In the lab, SrAl2O7B2 (R32) shows a volume of 13.84 Å³/atom (diffraction). When SrAl2O7B2 (No. 155) is calculated with r²SCAN+rVV10, the atomic volume is 14 Å3/atom.
We ran r²SCAN+rVV10 on Li7N2Br (No. 65) and found that its density is 2.00 g/cm^3, its E_compound − E_competing phases is 3 meV per atom and its E_coh per atom is 2.96 eV per atom.